Calculated properties

PBE run on Tb3Al [Pm-3m] finished: magnetization M = 4.46 μB/atom
r2SCAN run on Cs2MnHF5 [I4mm] finished: magnetization M = 0.33 μB/atom
PBEsol run on AlB2-type CrB2 [P6/mmm], (11-20) surface, 4.4 Å film finished: magnetization M = 0.12 μB/atom
WC run on B2 CoFe [Pm-3m] finished: magnetization M = 2.24 μB/atom; vs experiment: saturation moment per atom 2.42 μB (magnetization)
PBEsol run on iron, (001)-cut slab, about 9 Å thick, with Cu for the outermost Fe finished: magnetization M = 1.50 μB/atom
PBE+D3(BJ) run on TiRhCl6 [C2] finished: magnetization M = 0.12 μB/atom
PBEsol run on MnFeP2 [Pmn21] finished: magnetization M = 0.22 μB/atom
revPBE run on sodium iron arsenide, (100)-cut slab, about 8 Å thick (on the ordered crystal's own axes) finished: magnetization M = 0.42 μB/atom
PBE run on Co3Cu2 [Immm] finished: magnetization M = 0.93 μB/atom
PBEsol run on MnFeB2(0 1 0) surface [Pmc21], 4.0 Å film finished: magnetization M = 0.66 μB/atom
PBE run on hcp nickel(10-10) surface [P63/mmc], 17.2 Å film finished: magnetization M = 0.66 μB/atom
PBEsol run on NiCrO4 [Cmcm] finished: magnetization M = 0.33 μB/atom
PBE run on EuAl3Ga [I4mm] finished: magnetization M = 1.39 μB/atom
PBEsol run on Fe3CoPdNi(0 1 0) surface [Amm2], 7.4 Å film finished: magnetization M = 1.87 μB/atom
LDA run on FeNiB(0 1 0) surface [Ima2], 10.0 Å film finished: magnetization M = 0.73 μB/atom
PBE run on CaCu5-type YNi5 finished: magnetization M = 0.27 μB/atom